Formation energy, by material and method

Na2Mo2O7 (Cmce). Measurements give -2245.1 kJ/mol, or -2.1153 eV/atom (formation enthalpy, 298 K) and -2361 kJ/mol, or -2.2246 eV/atom (formation enthalpy, orthorhombic, 298 K). Calculations give -2.205 eV/atom with r²SCAN, -2.22 eV/atom with r2SCAN+rVV10 and -2.034 eV/atom with HSE06.

monoclinic W18O49. In the lab it is -13800 kJ/mol, or -2.13 eV/atom (formation enthalpy, monoclinic). Calculations give -2.319 eV/atom with r2SCAN+rVV10, -2.3 eV/atom with r²SCAN, -2.086 eV/atom with PBE0, -2.089 eV/atom with HSE06 and -2.486 eV/atom with LDA.

spinel ZnMn2O4. In the lab it is -1337 kJ/mol, or -1.9796 eV/atom (formation enthalpy, hetaerolite, 298.15 K). Calculations give -1.852 eV/atom with HSE06, -1.612 eV/atom with PBE, -1.867 eV/atom with PBE0, -1.993 eV/atom with r²SCAN and -1.652 eV/atom with PBEsol.

SnI4 (Pa-3). Measurements give -215.3 kJ/mol, or -0.4463 eV/atom (formation enthalpy), -214.3 kJ/mol, or -0.4442 eV/atom (formation enthalpy, 298 K) and -206.3 kJ/mol, or -0.4276 eV/atom (formation enthalpy, cubic, 298 K). Calculations give -0.395 eV/atom with HSE06+D3.

Er(OH)3 (P63/m). Experiment gives -1422.6 kJ/mol, or -2.1063 eV/atom (formation enthalpy, 298.15 K), -340.5 kcal/mol, or -2.109 eV/atom (formation enthalpy, 298 K), -326.8 kcal/mol, or -2.024 eV/atom (formation enthalpy, 298 K) and -1425 kJ/mol, or -2.11 eV/atom (formation enthalpy, D0_19 type, 298 K). Calculations give -2.131 eV/atom with r²SCAN.

Ba(IO3)2·H2O (C2/c). Experiment gives -1337 kJ/mol for Ba(IO3)2(H2O), or -1.155 eV/atom (formation enthalpy, monoclinic, 298 K), -1296 kJ/mol for Ba(IO3)2(H2O), or -1.119 eV/atom (formation enthalpy, monoclinic) and -316 kcal/mol for Ba(IO3)2(H2O), or -1.142 eV/atom (formation enthalpy, 298 K). Calculations give -1.007 eV/atom with HSE06, -1.115 eV/atom with r²SCAN, -1.036 eV/atom with PBE, -1.328 eV/atom with LDA and -1.12 eV/atom with PBEsol.

La2Te4O11 (C2/c). Measurements give -3116.5 kJ/mol, or -1.9 eV/atom (formation enthalpy, 298.15 K, solution calorimetry). Calculations give -1.98 eV/atom with r²SCAN.

CeNi5 (P6/mmm). Experiment gives -168.6 kJ/mol, or -0.2912 eV/atom (formation enthalpy, powder, high-temperature direct synthesis calorimetry), -199 kJ/mol, or -0.344 eV/atom (formation enthalpy, CaCu5 type) and -168 kJ/mol, or -0.291 eV per atom (formation enthalpy, by direct synthesis calorimetry). Calculations give -0.299 eV/atom with r²SCAN and -0.343 eV/atom with PBE.

orthorhombic CaHfO3. In the lab it is -433 kcal/mol, or -3.755 eV/atom (formation enthalpy, 298 K) and -425.1 kcal/mol, or -3.687 eV/atom (formation enthalpy, 298 K). Calculations give -3.499 eV/atom with SevenNet-l3i5+D3(BJ) (machine-learned potential), -3.484 eV/atom with PBE0, -3.832 eV/atom with LDA, -3.654 eV/atom with r²SCAN and -3.465 eV/atom with HSE06.

wurtzite MgTe. Experiment gives -208 kJ/mol, or -1.08 eV/atom (formation enthalpy, wurtzite (B4), 298 K). Calculations give -1.058 eV/atom with PBE0, -1.061 eV/atom with r²SCAN, -0.878 eV/atom with PBE, -1.044 eV/atom with HSE06 and -0.845 eV/atom with LDA.

Pu2C3-type Ce2C3. In the lab it is -176.6 kJ/mol, or -0.3661 eV/atom (formation enthalpy, cubic, 298 K) and -42.2 kcal/mol, or -0.366 eV/atom (formation enthalpy, 298 K). Calculations give -0.254 eV/atom with PBE and -0.37 eV/atom with r²SCAN.

Ca(ClO4)2·4H2O (P-1). Measurements give -1949 kJ/mol for Ca(ClO4)2(H2O)4, or -0.8783 eV/atom (formation enthalpy) and -465.8 kcal/mol for Ca(ClO4)2(H2O)4, or -0.8782 eV/atom (formation enthalpy, 298 K). Calculations give -0.923 eV/atom with r2SCAN+D3 and -0.936 eV/atom with r2SCAN+rVV10.

cubic antifluorite K2IrCl6. Experiment gives -1197 kJ/mol, or -1.378 eV/atom (formation enthalpy, single crystal, 298 K) and -286 kcal/mol, or -1.38 eV/atom (formation enthalpy, single crystal). Calculations give -1.483 eV/atom with r2SCAN+rVV10 and -1.224 eV/atom with PBE.

layered perovskite Ca2Nb2O7 (P21). In the lab it is -3346 kJ/mol, or -3.153 eV/atom (formation enthalpy, 298.15 K). Calculations give -3.2 eV/atom with r²SCAN, -3.024 eV/atom with MACE-MPA-0 (machine-learned potential), -3.227 eV/atom with r2SCAN+D3(BJ)-ATM, -3.011 eV/atom with PBEsol and -3.028 eV/atom with HSE06.

orthorhombic Cu4SnS4. Measurements give -327.7 kJ/mol, or -0.3774 eV/atom (formation enthalpy, 298 K, EMF). Calculations give -0.332 eV/atom with r²SCAN.

demicheleite-(Cl) (BiSCl). Experiment gives -207.5 kJ/mol, or -0.7169 eV/atom (formation enthalpy, powder, 298 K, decomposition pressure measurements) and -208 kJ/mol, or -0.717 eV per atom (formation enthalpy, give or take 0.023, at 298 K, from decomposition pressures). Calculations give -0.669 eV/atom with HSE06, -0.991 eV/atom with LDA, -0.767 eV/atom with rev-vdW-DF2, -0.703 eV/atom with PBEsol and -0.744 eV/atom with BEEF-vdW.